Q: What does DFT (PBE) give for Ba3V4O13 [No. 15] (remark: it relaxed far from the starting structure)?
A: The energy of formation is -2.76 eV per atom.

Q: What does r2SCAN+U with independent particles and HSE06's gap, where absorption reaches 1 per μm give for lead hexaferrite (PbFe12O19) (cell and ions relaxed in r2SCAN+U) (remark: by direct transitions alone, 0.32 eV above the indirect gap)?
A: The calculated optical gap is 3.10 eV.
When PbFe12O19 (P63/mmc) is measured, the band gap is 2.3 eV.

Q: What does OFR2 give for chalcopyrite ZnGeP2 [I-42d]?
A: The energy of formation is -0.25 eV per atom.
In the lab, it shows a formation enthalpy of -96.7 kJ/mol.

Q: What does PBE0 give for orthorhombic lithium selenogallate (single point on the r2SCAN geometry)?
A: The calculated band gap is 3.86 eV.
Experiment gives LiGaSe2 (Pna21) a band gap of 3.3 eV (powder, diffuse reflectance).

Task: estimate the HSEsol result for TlAsS2 [No. 14].
Answer: calculated least direct gap 2.30 eV
Experiment gives it a band gap of 2.25 eV (lorandite, single crystal, polarized optical spectroscopy).

Q: What does DFT-LDA give for Sr2SnSe5 [No. 18]?
A: The volume is 25.3 Å³ per atom.
When it is measured, the volume is 26.77 Å³/atom (293 K, diffraction).

Task: estimate the r2SCAN+rVV10 result for α-dicobalt silicide.
Answer: net moment 0.50 μB per atom

Task: estimate the HSEsol result for sulfate of potash [No. 62].
Answer: bulk modulus 32 GPa

Q: What does QSGW with the vertex give for ZrSe3 [P21/m] (on the r2SCAN+rVV10 structure)?
A: The calculated band gap is 1.37 eV.
As measured, it has an optical gap of 1.25 eV (ZrSe3 type).

Q: What does BLYP give for half-Heusler MnNiSb [F-43m]?
A: The lattice constant a is 6.021 Å.
As measured, it has a = 5.929 Å (C1_b).

Q: What does r2SCAN meta-GGA give for cubic GaV4Se8?
A: The lattice constant a is 10.202 Å.
When it is measured, a = 10.141 Å (cubic lacunar spinel, powder, 300 K, x-ray diffraction).

Q: What does r2SCAN meta-GGA give for Y3Fe5O12 [Ia-3d]?
A: The elastic constant C33 is 267 GPa, the elastic constant C44 is 74.5 GPa and the elastic constant C66 is 74.5 GPa.
When it is measured, the C44 is 76.6 GPa (garnet, 298 K).